Computed values

HSE06+D3 gives IInO$_6$Zn (P321, no. 150) an average volume per atom of 11.4 Å³/atom.
r2SCAN+rVV10 predicts that Na3LuBr6 (P21/c) has an average volume per atom of 28.1 Å³/atom.
r2SCAN+U gives a neutral O vacancy (V_O) in KY2MnO5 (Immm, orthorhombic) (oxygen-rich environment) a formation enthalpy of 3.63 eV.
the study of a defect (r2SCAN+rVV10, against HSE06's band edges, with one trapped carrier's self-interaction removed) gives Se on Br's site in MgInBr3 (Pnma) an E$_f$(defect) at E$_F$ = (E$_V$ + E$_C$)/2 for the most favorable chemical potentials of 0.84 eV, an acceptor PL peak energy of 0.44 eV and a defect capture barrier E$_b$ (classical) of 0.06 eV.
r²SCAN predicts that the (111) Ag$_4$Ca$_7$Si$_4$ surface (P-43m, no. 215) has a γ$_{surf}$ of 0.60 J/m^2.
HSE gives MgN$_6$TiW$_3$ (P-31m, no. 162) an average volume per atom of 10.2 Å³/atom.
r²SCAN predicts that NdRhSi$_3$ (I4mm, no. 107) (remark: 4f moments left out) has a net spin moment of 0.00 Bohr magnetons per atom.
r2SCAN+rVV10 predicts that Hf3Mo (Fm-3m) has a theoretical density of 13.30 g/cm3, an energy relative to the most stable decomposition products of 205 meV per atom, an energy of cohesion of 6.37 eV/atom and a total density of states (TDOS) at E$_F$ of 1.33 per eV per atom.
Experiment gives ClIn (P213) a density of 4.2 g/cm³ and a cohesive energy of 2.95 eV per atom. r2SCAN+rVV10 predicts that ClIn (P4/nmm, no. 129) has a theoretical density of 4.27 g/cm3 and an energy of cohesion of 2.96 eV/atom.
r²SCAN gives D023 Al$_3$Zr (I4/mmm, no. 139) a net spin moment of 0.00 Bohr magnetons per atom.
GGA-PBE predicts that IrSc$_2$ (I4/mmm, no. 139) has a theoretical density of 7.69 g/cm3, an energy relative to the most stable decomposition products of 111 meV per atom, an energy of cohesion of 5.86 eV/atom and a total density of states (TDOS) at E$_F$ of 0.93 per eV per atom.
GGA-PBE predicts that Mo$_9$Re$_3$Y$_2$Zr$_4$ (P-3m1, no. 164) has a net spin moment of 0.00 Bohr magnetons per atom.
rev-vdW-DF2 gives PbGeS2 (Pmc21) an average volume per atom of 24.0 Å³/atom.
In experiments on Pd3Pb (Pm-3m), the volume is 16.16 Å³/atom (diffraction). r²SCAN predicts that Pd3Pb (Pm-3m) has an average volume per atom of 16.9 Å³/atom.
r²SCAN gives ordered ThNBr$_{0.5}$Cl$_{0.5}$ (P4mm, no. 99) a theoretical density of 8.14 g/cm3, an energy relative to the most stable decomposition products of 6 meV per atom and an energy of cohesion of 6.35 eV/atom.
a calculation of effective masses (r2SCAN on HSE06's structure, without spin-orbit coupling) gives Ga$_2$N$_4$ZnZr (R3m, no. 160) a smallest principal value of the conduction-band effective mass tensor of 0.64 mₑ, a heaviest principal electron mass of 6.54 mₑ, a m*$_{DOS}$,e of 2.82 mₑ, an interband spacing to the next-higher band at the electron band edge of 2.08 eV, a smallest splitting between the lowest and next conduction bands near the conduction band minimum of 1.97 eV and an average hole effective mass of 0.70 mₑ.
r2SCAN+D4 predicts that CdP2H6Br2 (Cmcm) has a theoretical density of 2.94 g/cm3.
r2SCAN+rVV10 gives the (0001) CTlZr$_2$ surface (P6$_3$/mmc, no. 194) a γ$_{surf}$ of 1.90 J/m^2.
r2SCAN+rVV10 gives KH4F5 (Cmcm) a heat of formation of -2.00 eV/atom.
r²SCAN predicts that Si: silicon with 1 B and 1 F added, and 3 Si removed, in charge state −1, structure fde0d0 has a total energy change from the initial state of -0.72 eV.
r2SCAN+rVV10 gives BeH$_4$Li$_2$ (Fd-3m, no. 227) a theoretical density of 0.87 g/cm3, an energy relative to the most stable decomposition products of 77 meV per atom and an energy of cohesion of 2.64 eV/atom.
r²SCAN predicts that CdF$_5$Y (C2/c, no. 15) has a net spin moment of 0.00 Bohr magnetons per atom.
Experimentally, BaS (Fm-3m) has an electronic permittivity of 4.64 (rock-salt). r2SCAN with independent particles and HSE06's gap predicts that NaCl-type BaS (gap: HSE06, wavelength: 589, thickness: 500) has an ion-clamped dielectric constant within the independent-particle approximation (IPA) of 4.35.
r²SCAN predicts that the point defect He$_{\mathrm{i}}$ in C$_2$MgTi$_3$ (P6$_3$/mmc, no. 194) has an interstitial helium binding energy of -2.20 eV, a change in cell volume induced by one extra helium atom of 4.5 Å³ and a change in total magnetization of the cell upon insertion of one He atom of 0.00 Bohr magnetons.
r²SCAN gives NpO3 (I4/mcm) a heat of formation of -2.97 eV/atom.
r2SCAN predicts that GaAs, doped with 10^20.55 cm⁻³ Zn, grown at 800 °C with anion share 0.7 (remark: in holes, at the solubility limit) has a log₁₀(doping limit/cm⁻³) of 20.67.
HSE predicts that AlGeHSr (R-3m, no. 166) has a calculated minimum direct energy gap of 0.83 eV.
HSE06+D3 predicts that Nb2WO6(SeO3)2 (C2) has a heat of formation of -1.81 eV/atom.
rev-vdW-DF2 gives GeO$_{12}$Sr$_4$Ti$_3$ (Im-3m, no. 229) a heat of formation of -3.14 eV/atom.
GGA-PBE gives Ba2AuGe (Imma) a heat of formation of -0.67 eV/atom.
r²SCAN predicts that CuN$_2$NiSr$_2$ (Pmmm, no. 47) has a heat of formation of -0.58 eV/atom.
r2SCAN+U ΔSCF, scaled to measurement gives LiNaS (P4/nmm, no. 129) a position of the lowest-energy 4f-5d absorption band of Eu(II) of 2.60 eV and a photon energy of the Eu²⁺ 5d–4f luminescence of 2.37 eV.